| Crystal | Space group | System | expt. | Functional | Remark | Result |
|---|---|---|---|---|---|---|
| Au$_{2}$Ag$_{2}$TeSe | Amm2 | - | - | DFT-PBE | - | cell volume per atom 26 Å³ per atom |
| indium scandium zinc oxide InScZnO$_{4}$ | R3m | +1% equibiaxial strain in (0001) | - | SevenNet-l3i5 (machine-learned potential) | - | cell volume per atom 13 Å³ per atom |
| ordered Nb$_{0.5}$Ta$_{0.5}$Si | P4/mmm | - | - | DFT (LDA) | - | elastic tensor component C$_{13}$ 47.43 GPa; elastic tensor component C$_{33}$ 421.3 GPa; elastic tensor component C$_{44}$ 30.09 GPa; Hill-averaged Poisson ratio 0.324; longitudinal sound velocity v$_{l}$ (polycrystalline) 5.601 km s⁻¹; transverse elastic wave velocity in the polycrystal 2.861 km s⁻¹ |
| Sc2GaAl3N6 | P-1 | - | - | PET-OMAD-S (machine-learned potential) | - | incompressibility 221 GPa |
| Fe$_{2}$BSb | P2$_{1}$ | +2.25% equibiaxial strain in (001) | - | DFT (r2SCAN) | - | magnetic moment per atom 1.0 Bohr magnetons per atom |
| Ga$_{4}$PN$_{2}$Sb | I$\bar{4}$2m | - | - | PBE+D3(BJ) | without LO-TO splitting | highest phonon wavenumber at q = 0 (without LO–TO splitting) 451 cm-1 |
| calcium zinc oxide CaZnO$_{2}$ | P$\bar{6}$m2 | - | - | DFT (r2SCAN) | without LO-TO splitting | highest phonon wavenumber at q = 0 (without LO–TO splitting) 535 cm-1 |
| α-Si3N4 | P31c | -2.4% biaxial strain in the (0001) plane, other dimensions held | - | DFT-PBEsol | - | average nearest-neighbor distance 1.708 Å; min. Si–1NN distance 1.702 Å; distance from Si to its farthest first-shell neighbor 1.730 Å |
| Cs3BiCl6 | Fm-3m | - | - | MACE-MPA-0+D3(BJ) (machine-learned potential) | - | E$_{form}$ -1.8 eV per atom |
| 4H-SiC | P6$_{3}$mc | +0.75% equibiaxial strain in (0001) | - | MEAM (force field) | - | E$_{strain}$ 2.297 meV/atom; mean in-plane stress σ$_{∥}$ (positive = tensile) 4.701 GPa |
| AlGa$_{3}$As$_{2}$Sb$_{2}$ | Cm | - | - | SevenNet-0 (machine-learned potential) | - | min. optical phonon freq. at Γ (imag. as negative) 53.74 cm-1 |
| LiNbSO | Pmm2 | -2.4% uniaxial strain along [100], other dimensions held | - | DFT-PBE | - | electronic density of states near the Fermi level (within about 0.2 eV) 0.292 states/eV per atom; ⟨v$_{F}$⟩ 2.767 10⁵ m/s; E$_{strain}$ 4.458 meV/atom; uniaxial stress (tension positive) -3.732 GPa |
| zirconium tantalum carbide ZrTaC$_{2}$ | R$\bar{3}$m | -1.2% [0001] uniaxial strain | - | PET-OMat-S (machine-learned potential) | - | E$_{strain}$ 2.108 meV/atom; uniaxial stress (tension positive) -4.719 GPa |
| niobium tungsten vanadium oxide NbWV$_{2}$O$_{8}$ | Pmmm | - | - | DFT-PBE | - | cell volume per atom 11 Å³ per atom |
| ordered Hf$_{0.75}$Ti$_{0.25}$S$_{2}$ | P2/m | +1.5% equibiaxial strain in (001) | - | hybrid DFT (HSE06) | - | calculated band gap 1.1 eV |
| hafnium tantalum chromium carbide HfTa$_{3}$Cr$_{2}$C$_{6}$ | C2 | in the ferromagnetic phase | - | DFT-PBEsol | - | electronic density of states near the Fermi level (within about 0.4 eV) 0.445 states/eV per atom; spin polarisation near the Fermi level 30.64 %; largest local spin magnetic moment μ$_{spin}$ 1.978 μ_B |
| gallium aluminum arsenide Ga$_{5}$AlAs$_{6}$ | R3 | +2.4% equibiaxial strain in (0001) | - | GFN1-xTB (tight binding) | - | E$_{strain}$ 9.930 meV/atom; mean in-plane stress σ$_{∥}$ (positive = tensile) 2.700 GPa |
| soda niter (NaNO$_{3}$) | - | - | volume = 12.48 Å³/atom (293 K, diffraction) | DFT-PBE | - | cell volume per atom 13 Å³ per atom |
| gallium aluminum oxide GaAlO$_{3}$ | R3c | - | - | DFT-PBEsol | - | ρ 5.273 g/cm³; average nearest-neighbor distance 1.885 Å |
| tetragonal BaTiO3 | P4mm | -1% biaxial strain in the (001) plane | - | rigid-ion Morse (force field) | doubtful | E$_{strain}$ 1.720 meV/atom; mean in-plane stress σ$_{∥}$ (positive = tensile) -2.165 GPa |
| Ga$_{7}$As$_{2}$Sb$_{5}$ | R3m | - | - | PET-MAD-S 1.6 (machine-learned potential) | - | cell volume per atom 27 Å³ per atom |
| Ni$_{2}$Pt$_{2}$SiGe$_{3}$ | Pm | +2.4% [010] uniaxial strain | - | DFT-PBE | - | electronic density of states near the Fermi level (within about 0.2 eV) 0.336 states/eV per atom; E$_{strain}$ 2.793 meV/atom; uniaxial stress (tension positive) 2.362 GPa |
| gold gallium chloride AuGaCl$_{4}$ | C2/m | P = 3 GPa | - | HSE06@PBE | - | calculated lowest direct band-gap energy E$_{dir}$ 3.772 eV |
| Mn$_{2}$S$_{3}$O$_{8}$ | C2/c | - | - | PBE+U | - | magnetic moment per atom 0.0 Bohr magnetons per atom |
| C14 ScFe2 | P63/mmc | - | net moment = 0.773 μB/atom (at 4 K, from magnetisation isotherms, on a powder) | DFT-PBE | - | magnetic moment per atom 0.9 Bohr magnetons per atom |
| Fe2OSe | P4/mmm | - | - | DFT-PBEsol | not the ground state | magnetic moment per atom 1.6 Bohr magnetons per atom |
| Al$_{2}$GaPAs$_{2}$ | P3m1 | P = 0.5 GPa | - | DFT (r2SCAN) | - | calculated lowest direct band-gap energy E$_{dir}$ 1.926 eV |
| intermetallic CoCu$_{2}$Al$_{2}$ | R3m | +2% equibiaxial strain in (0001), other strain components zero | - | PET-OMat-S (machine-learned potential) | - | E$_{strain}$ 8.428 meV/atom; mean in-plane stress σ$_{∥}$ (positive = tensile) 4.829 GPa |
| MoPtSe$_{2}$Te$_{2}$ | P3m1 | - | - | hybrid DFT (HSE06) | - | calculated band gap 0.0 eV |
| LaBiGa2O6 | I-42m | - | - | r2SCAN+rVV10 | - | cell volume per atom 12 Å³ per atom |
| ordered AlSe$_{0.5}$S$_{0.5}$ | - | nanosheet | - | HSE06@PBE | - | calculated band gap 2.8 eV |
| AgCoBiO4 | R-3 | - | - | PBE+U | - | cell volume per atom 16 Å³ per atom |